Computed values

HSE06 run on C10H20O4 (space group P-1, no. 2) finished: calculated band gap = 7.01 eV
HSE06 run on Pd4Au3Ga (space group I4/mmm) finished: calculated band gap = 0.00 eV
HSE06 run on InCmBr6 (space group C2) finished: calculated band gap = 3.56 eV
HSE06 run on NbRuTe (space group R-3m, no. 166) finished: calculated band gap = 0.00 eV
r2SCAN run on Y2Sc3Ir2 (space group C2/m, no. 12) finished: calculated band gap = 0.00 eV
HSE06 run on Ag3VSe4 (space group P-43m) finished: calculated band gap = 1.57 eV
HSE06 run on C4H18B2P2 (space group P21/c) finished: calculated band gap = 6.82 eV
r2SCAN run on CaCd2P2 (space group P-3m1, no. 164) finished: calculated band gap = 1.34 eV; vs lab value: band gap = 1.58 eV (powder, photoluminescence)
r2SCAN+U run on Sr2La2CuMnO8 (space group Pmmm, no. 47) finished: calculated band gap = 0.00 eV
HSE06 run on KMn3AlO8 (space group Cm) finished: calculated band gap = 3.30 eV
HSE06 run on ZnGaF6 (space group R-3) finished: calculated band gap = 1.10 eV
r2SCAN run on BaCuF5 (space group C2/m, no. 12) finished: calculated band gap = 1.08 eV
HSE06 run on Rb2BiPaO6 (space group Fm-3m, no. 225) finished: calculated band gap = 2.84 eV
HSE06 run on Li2(OH)Cl (space group P4mm, no. 99) finished: calculated band gap = 7.05 eV
HSE06 run on ZnAlF5 (space group Immm, no. 71) finished: calculated band gap = 7.96 eV
HSE06 run on C4H10Cl2GaN (space group P21/c, no. 14) finished: calculated band gap = 6.18 eV
HSE06 run on MgSb2 (space group Immm, no. 71) finished: calculated band gap = 0.00 eV
HSE06 run on Hf3Rh4As4 (space group Pm) finished: calculated band gap = 0.00 eV
r2SCAN run on CoPtGe4 (space group R-3m, no. 166) finished: calculated band gap = 0.00 eV
HSE06 run on HfGeVO6 (space group P42nm, no. 102) finished: calculated band gap = 3.18 eV
HSE06 run on CaCuPuS3 (space group Cmcm) finished: calculated band gap = 1.56 eV
HSE06 run on Sr5Sb2O2 (space group Ima2, no. 46) finished: calculated band gap = 1.98 eV
r2SCAN+U run on CeHfF7 (space group P21, no. 4) finished: calculated band gap = 2.05 eV
HSE06 run on Ag2BiSbS4 (space group Imma, no. 74) finished: calculated band gap = 1.01 eV